Simulation summary

PBE gives Rb2TeS (P3) a unit-cell parameter a of 9.623 angstrom and a c of 6.413 angstrom. Experiment gives Sb2S3 (stibnite, Pnma) a density of 4.63 g/cm³ (calculated from X-ray cell). PBE+D3(BJ) gives Sb2S3 (antimony trisulfide) (#12) a unit-cell parameter a of 14.01 angstrom, a lattice parameter b of 3.796 angstrom, a c of 9.002 angstrom, a theoretical density of 4.734 g/cc, a mean nearest-neighbour distance of 2.514 angstrom and an angle β between the conventional lattice vectors a and c of 95.65 °. r²SCAN gives NbHfCN (#160) a unit-cell parameter a of 3.185 angstrom and a c of 15.73 angstrom. PBEsol predicts that a substitutional Sn impurity at the Ga site (6-fold site) in AlGaO3 (#8) (25% Sn-doped) has a unit-cell parameter a of 12.33 angstrom, a lattice parameter b of 3.047 angstrom, a c of 5.805 angstrom, a ⟨d⟩ from the doped site to its 6 NNs of 2.159 angstrom and a change in cell volume per atom of 6.082 %. PBE predicts that AgAu5 (#12) has a unit-cell parameter a of 15.21 angstrom, a lattice parameter b of 2.963 angstrom, a c of 5.054 angstrom, a theoretical density of 16.89 g/cc, a mean nearest-neighbour distance of 2.920 angstrom and an angle β between the conventional lattice vectors a and c of 109.3 °. PBE gives a substitutional Lu impurity at the Hf site in NbTaHfC3 (#156) (site fraction 1/4) a unit-cell parameter a of 3.213 angstrom, a c of 7.887 angstrom, a ⟨d⟩ from the doped site to its 6 NNs of 2.350 angstrom and a change in cell volume per atom of 0.960 %. PBEsol predicts that NbZr2N3 (#164) has a unit-cell parameter a of 3.182 angstrom, a c of 7.747 angstrom, a theoretical density of 7.759 g/cc, a mean nearest-neighbour distance of 2.236 angstrom and a shortest interatomic distance d_min of 2.216 angstrom. PBE predicts that a substitutional Al impurity at the Sn site in ZnSnO3 (zinc metastannate) (#13) (25% Al-doped) has a unit-cell parameter a of 8.030 angstrom, a lattice parameter b of 5.206 angstrom, a c of 5.328 angstrom, a ⟨d⟩ from the doped site to its 6 NNs of 2.018 angstrom and a change in cell volume per atom of -4.900 %. PBEsol predicts that Pt2Si (P31m) has a unit-cell parameter a of 6.491 angstrom and a c of 3.545 angstrom. r²SCAN predicts that a substitutional Nb impurity at the Ti site (site 5 of 6) in Ti3N2O3 (#8) (8.33% Nb-doped) has a unit-cell parameter a of 9.700 angstrom, a lattice parameter b of 3.852 angstrom, a c of 9.898 angstrom, a ⟨d⟩ from the doped site to its 6 NNs of 2.034 angstrom and a change in cell volume per atom of 1.041 %. Experiment gives Ag2Se (P212121) a = 4.336, b = 7.07, c = 7.774 Å (290 K, diffraction, on the paper's own axes) and a density of 8.2 g/cm³ (orthorhombic). PBE gives Ag2Se (silver selenide) (#19) a unit-cell parameter a of 4.528 angstrom, a lattice parameter b of 7.082 angstrom, a c of 7.688 angstrom, a theoretical density of 7.939 g/cc, a mean nearest-neighbour distance of 2.678 angstrom and a shortest interatomic distance d_min of 2.669 angstrom. PBEsol predicts that WO3 (tungsten trioxide) (#14) has a unit-cell parameter a of 5.343 angstrom, a c of 7.716 angstrom and an angle β between the conventional lattice vectors a and c of 90.41 °. Measurements on SnS (Pnma) find a = 11.4, b = 4.091, c = 4.21 Å (diffraction, on the paper's own axes) and a density of 5.08 g/cm³ (orthorhombic). PBEsol predicts that SnS (tin monosulfide) (#62) has a unit-cell parameter a of 11.14 angstrom, a lattice parameter b of 3.988 angstrom, a c of 4.229 angstrom, a theoretical density of 5.332 g/cc, a mean nearest-neighbour distance of 2.626 angstrom and a shortest interatomic distance d_min of 2.626 angstrom. r2SCAN+D3(BJ) predicts that W2NbTaSe8 (#25) has a unit-cell parameter a of 3.372 angstrom, a lattice parameter b of 12.95 angstrom, a c of 5.858 angstrom, a theoretical density of 8.267 g/cc, a mean nearest-neighbour distance of 2.556 angstrom and an average distance from Se to its 3 nearest neighbors of 2.562 angstrom. PBE+D3(BJ) predicts that a substitutional P impurity at the S site (site 3 of 3) in SnSSe (#156) (site fraction 1/12) has a unit-cell parameter a of 3.772 angstrom, a c of 17.36 angstrom, a ⟨d⟩ from the doped site to its 3 NNs of 2.598 angstrom and a change in cell volume per atom of -1.472 %. PBEsol gives CrTaO4 (Cmmm) a unit-cell parameter a of 6.453 angstrom, a lattice parameter b of 6.557 angstrom, a c of 3.040 angstrom, a theoretical density of 7.667 g/cc, a mean nearest-neighbour distance of 1.975 angstrom and a shortest interatomic distance d_min of 1.971 angstrom. PBEsol gives a substitutional Al impurity at the Zn site in Zn2Mg3O5 (#12) (site fraction 1/6) a unit-cell parameter a of 9.973 angstrom, a lattice parameter b of 3.004 angstrom, a c of 7.350 angstrom, a ⟨d⟩ from the doped site to its 6 NNs of 1.976 angstrom and a change in cell volume per atom of 0.956 %. r²SCAN predicts that ScLuSi2O7 (#5) has a unit-cell parameter a of 6.642 angstrom, a lattice parameter b of 8.641 angstrom and a c of 4.694 angstrom. PBEsol gives an isolated sheet of SnVSe4 a unit-cell parameter a of 3.436 angstrom, a lattice parameter b of 6.614 angstrom, a mean nearest-neighbour distance of 2.513 angstrom, a geometric thickness (center to center of the outermost atoms) of 3.132 angstrom and an average distance from Se to its 3 nearest neighbors of 2.604 angstrom. PBE predicts that a substitutional Te impurity at the Sb site (site 5 of 5) in Al4Ga4As3Sb5 (#1) (site fraction 1/10) has a unit-cell parameter a of 4.301 angstrom, a lattice parameter b of 7.401 angstrom, a c of 14.60 angstrom, a ⟨d⟩ from the doped site to its 4 NNs of 2.776 angstrom and a change in cell volume per atom of 0.617 %. r²SCAN gives a substitutional Ge impurity at the Si site (next to 2 Pd, 5 Si, 2 Ti and 3 Zr) in PdTiZr2Si4 (#6) (25% Ge-doped) a unit-cell parameter a of 5.332 angstrom, a lattice parameter b of 3.753 angstrom, a c of 6.644 angstrom, a ⟨d⟩ from the doped site to its 12 NNs of 2.864 angstrom and a change in cell volume per atom of 1.924 %. r²SCAN predicts that a substitutional C impurity at the As site (site 2 of 2) in Nb4As3P (#5) (site fraction 1/12) has a unit-cell parameter a of 4.808 angstrom, a lattice parameter b of 11.64 angstrom, a c of 4.804 angstrom, a ⟨d⟩ from the doped site to its 6 NNs of 2.398 angstrom and a change in cell volume per atom of -2.117 %. Experimentally, unstrained Cu2HgGeS4 (I-42m) has a = 5.48, c = 10.532 Å (powder X-ray diffraction). PBEsol predicts that stannite Cu2HgGeS4 (I-42m) (under +1.5% of biaxial strain in the (001) plane) has a unit-cell parameter a of 5.539 angstrom and a c of 10.25 angstrom. PBEsol gives Al4PAs2Sb (#8) a unit-cell parameter a of 13.48 angstrom, a lattice parameter b of 4.063 angstrom, a c of 7.039 angstrom, a theoretical density of 3.591 g/cc, a mean nearest-neighbour distance of 2.440 angstrom and an angle β between the conventional lattice vectors a and c of 100.0 °.